Simulation summary

formula; space group; system; experiment; method; result
monoclinic Na2NiMn4Cl13; C2/m; -; -; r2SCAN+U; formation energy -1.53 eV per atom
triclinic NaAg2F6; P1; -; -; r²SCAN; "largest atomic moment 0.29 μB; magnetisation 0.04 T; size of the spin polarisation at Fermi level 17 %; lead of parallel spins over the best other order 12 meV per magnetic atom"
rhombohedral Li2CoMn3O8; R3m; -; -; r²SCAN; magnetic moment 0.43 μB per atom
monoclinic Tl2HfF6; C2/c; -; -; DD-r2SCANH with spin-orbit coupling; excess of the least direct gap over the band gap by DD-r2SCANH 0.17 eV
orthorhombic Cs2V2HCl5; Amm2; -; -; r2SCAN+U+rVV10; magnetic moment 0.00 μB per atom
hexagonal EuAuSb; P63/mmc; -; -; r²SCAN; "density 9.67 g/cm³; energy above competing phases -76 meV/atom; cohesive energy 3.71 eV/atom; states at Fermi level 0.13 per eV per atom"
orthorhombic Cs2Ag2ZrS4; C222; -; -; HSEsol; magnetic moment 0.00 μB per atom
tetragonal dimolybdenum boride; -; -; band gap 0 eV (a metal, no gap); r²SCAN; calculated band gap 0.00 eV
CdI2-type vanadium diiodide; -; -; density 5.25 g/cm³ (X-ray density), cohesive energy 3.4 eV per atom (heats of formation); r2SCAN+rVV10; "density 5.28 g/cm³; energy above competing phases -164 meV/atom; cohesive energy 3.47 eV/atom"
monoclinic K3O(N3); P21/c; -; -; r2SCAN+rVV10; formation energy -0.63 eV per atom
hexagonal Sr2La3Sb3As; P63/mcm; -; -; r²SCAN; formation energy -1.40 eV per atom
hexagonal Y5Bi3F; P63/mcm; -; -; r²SCAN; formation energy -1.30 eV per atom
BeCO3; P42/mbc; -; BeCO3 (phase not stated): formation enthalpy -245 kcal/mol (298.15 K); r²SCAN; formation energy -2.05 eV per atom
hexagonal KCaAs; P63/mmc; -; -; optB86b-vdW; formation energy -0.85 eV per atom
BeB6C; C2/m; -; -; r²SCAN; volume 7.1 Å³ per atom
CaRu2Os2B4; P-4m2; -; -; PBE; bulk modulus 238 GPa
tetragonal BaV2Sb2; I4/mmm; -; -; r2SCAN+rVV10; formation energy -0.54 eV per atom
rhombohedral LiLa2TaO6; R-3; -; -; an optimally tuned hybrid (PBE-based); "tuned share of exact exchange at short range 24.0 %; spread of the Wannier function that it's tuned on 1.47 Å²"
tetragonal Li2Mn2OTe2; I4/mmm; -; -; r²SCAN; "density 5.03 g/cm³; energy above competing phases 18 meV/atom; cohesive energy 3.63 eV/atom"
trigonal Ca(OH)2 (calcium hydroxide); P-3m1; -; density 2.244 g/cm³ (X-ray diffraction), cohesive energy 2097.9 kJ/mol (298 K, enthalpy of atomisation at 298.15 K); r2SCAN+rVV10; "density 2.34 g/cm³; energy above competing phases -40 meV/atom; cohesive energy 4.57 eV/atom"
α-chromia; -; transition: Néel; Néel temperature 307 K (corundum); r2SCAN+U fit to orders, Monte Carlo; Néel temperature by the fit to orders 202 K
AgHfBS4; Cmcm; -; -; r²SCAN; volume 18.5 Å³ per atom
monoclinic Ag2Mn3Cl8; C2/m; -; -; r2SCAN+U+rVV10; volume 22.6 Å³ per atom
tetragonal TaNi3; P4/mmm; -; -; r²SCAN; calculated band gap 0.00 eV